Calculated properties

* SnSi2O6 (space group C2), +2% uniaxial strain along [001]: rev-vdW-DF2 hole eff. mass (directional harmonic avg.) 3.032 m₀, energy relative to the unstrained structure 1.203 meV atom⁻¹, stress along the uniaxial loading direction (positive for tension) 1.427 GPa
* hcp gold (space group P63/mmc): DFT-PBEsol wavenumber of the lowest-lying optical phonon at the Brillouin zone centre (negative if imaginary) 39.78 cm-1
* VTiO4 (space group Pc): DFT-PBE (remark: doubtful: the average over energy may be far from the value at the Fermi level itself, and can even change the other way) mean density of states in a window of roughly ±0.4 eV centred on EF 0.369 states/eV per atom
* Li3PS4 (lithium orthothiophosphate) (space group I-42m): PBE+D3(BJ) hole eff. mass (directional harmonic avg.) 1.429 m₀
* In2KCSb (space group P4mm), +1.5% biaxial strain in the (001) plane: DFT-PBE mean in-plane stress (negative in compression) 1.068 GPa
* Pb4CGe3 (space group Amm2): DFT (LDA) elastic-constant Debye temperature TD 194.6 K
* SnSiO4 (space group C2): MACE-MPA-0 (machine-learned potential) wavenumber of the lowest-lying optical phonon at the Brillouin zone centre (negative if imaginary) 45.37 cm-1
* WZ indium(III) arsenide: DFT-HSE06 calculated smallest valence-to-conduction band gap at the same k-point 0.512 eV; vs expt.: InAs (wurtzite, P63mc): band gap = 0.44 eV (nanostructure, 300 K, polarized photocurrent spectroscopy)
* ZnCdAsI (space group R3m): PBEsol+D3(BJ) (remark: without LO-TO splitting) maximum zone-center phonon frequency (no LO-TO splitting) 262 cm-1
* CoFeCeGe2 (space group I-4m2), -1% biaxial strain in the (001) plane: DFT-PBEsol energy relative to the unstrained structure 2.888 meV atom⁻¹, mean in-plane stress (negative in compression) -2.600 GPa
* In6TeSSe4 (space group Cm): PBE+D3(BJ) formation energy -0.46 eV per atom
* Ir2PtNiGe4 (space group Pm): DFT-PBEsol Ge-site bond length averaged over the 8 nearest neighbours 2.622 Å
* BaNiInF7 (space group C2/c): PBE+U lattice parameter a 9.730 Å, lattice parameter b 9.687 Å, unit cell dimension c 7.859 Å, conventional unit-cell parameter β 128.2 °
* rock-salt HfC (space group Fm-3m): AM05 formation energy -1.00 eV per atom; vs expt.: formation enthalpy = -227 kJ/mol (298 K, combustion calorimetry)
* Cd2BaCSe (space group P3m1), +2% biaxial strain in the (0001) plane: DFT-PBE mean atomic volume 25.0 Å^3/atom
* In3BP4 (space group P-43m): GLLB-SC conduction-band effective mass 0.27 m₀
* CuSr2O2Br2 (space group I4/mmm): LAK mean density of states in a window of roughly ±0.2 eV centred on EF 0.121 states/eV per atom
* InPtBa (space group P-6m2): DFT-PBEsol formation energy -0.58 eV per atom
* Ni5S8 (space group C2/m), +2% biaxial strain in the (001) plane: DFT-PBE mean atomic volume 16.0 Å^3/atom
* CaGeBr5Cl, 2D sheet: DFT-PBEsol CBM depth below vacuum 5.39 eV
* Ge2SeTe (space group Cm), +0.75% uniaxial strain along [010]: DFT-PBEsol calculated smallest valence-to-conduction band gap at the same k-point 0.203 eV
* In5P3As2 (space group I-4m2): DFT-PBE formation energy -0.23 eV per atom
* Ca (calcium) (space group P63/mmc): DFT-PBEsol (remark: without LO-TO splitting) maximum zone-center phonon frequency (no LO-TO splitting) 155 cm-1
* SnHfSi2O8 (space group P3m1): DFT-PBE (remark: doubtful: it includes the strain energy of another functional's geometry) formation energy -2.32 eV per atom